First-principles data

## Cs2KHSe2O8 (space group C2/m, #12)
HSE06 results
volume: 19.2 Å³/atom

## Ag4Sn3Se8 (space group R-3m, #166)
PBEsol results
volume: 24.2 Å³/atom

## Ni3Te4 (space group R-3m, #166), at 20 GPa
PBEsol results
volume: 16.8 Å³/atom

## RbLiGeF6 (space group P312, #149), +3% biaxial strain parallel to (11-20)
PBEsol+D3 results
volume: 15.5 Å³/atom

## ε-TiO, +0.75% biaxial strain parallel to (0001)
GFN1-xTB (tight binding) results
volume: 10.2 Å³/atom
observed: unstrained TiO (Fm-3m): volume = 9.11 Å³/atom (diffraction)

## TiAu4 (space group I4/m, #87), +1.5% axial strain in the [110] direction
PBEsol results
volume: 16.6 Å³/atom

## KCo2S2 (space group I4/mmm, #139)
HSEsol results
volume: 18.6 Å³/atom

## BaIrF6 (space group R-3m, #166), -1.5% axial strain in the [11-20] direction
PBEsol results
volume: 14.5 Å³/atom
observed: unstrained BaIrF6 (R-3): volume = 14.38 Å³/atom (293 K, diffraction)

## TaW2Ga (space group Ama2)
SevenNet-0 (machine-learned potential) results
volume: 16.1 Å³/atom

## Sc3As2Se (space group C2/m), C2/m order
PBEsol results
volume: 19.8 Å³/atom

## Mn3FePd4 (space group P4/mmm, #123)
rVV10 results
remark: not the ground state
volume: 15.0 Å³/atom

## MnCoZn4 (space group Immm, #71)
r2SCAN results
volume: 13.3 Å³/atom

## C3H5N9 (space group P-1, #2), -3% biaxial strain parallel to (001)
HSE06+D3 results
volume: 9.5 Å³/atom
observed: unstrained C3H5N9 (P-1): volume = 9.92 Å³/atom (150 K, diffraction)

## Li2RuO3 (space group C2/c), C2 order with 56% unlike pairs
r2SCAN results
volume: 8.7 Å³/atom

## As2NbTe3 (space group P-3m1)
LDA results
volume: 24.5 Å³/atom

## ScWMo4 (space group C2/m, #12), +2% axial strain in the [001] direction
PBEsol results
volume: 16.1 Å³/atom

## rock-salt SrO (space group Fm-3m)
vdW-DF2 results
volume: 18.3 Å³/atom
observed: volume = 14.99 Å³/atom (diffraction)

## Zr4N3 (space group Cmmm, #65), -2.4% biaxial strain parallel to (001)
r2SCAN results
volume: 13.4 Å³/atom

## LaPS (space group Pnma, #62), +1.5% axial strain in the [100] direction
PBEsol results
volume: 22.4 Å³/atom

## ZrW2NbC4 (space group C2/m, #12), +0.8% biaxial strain parallel to (001)
PBEsol results
volume: 11.1 Å³/atom

## LiVSe2 (space group R3m, #160)
PET-OMAD-S (machine-learned potential) results
volume: 16.4 Å³/atom

## Cu5Zn4Ga (space group P4/mmm, #123)
r2SCAN results
volume: 12.6 Å³/atom

## SrCaNI (space group P6_3mc, #186)
PET-OMat-S (machine-learned potential) results
volume: 25.3 Å³/atom

## LaMnIrP2 (space group F222, #22)
MACE-MPA-0 (machine-learned potential) results
volume: 16.7 Å³/atom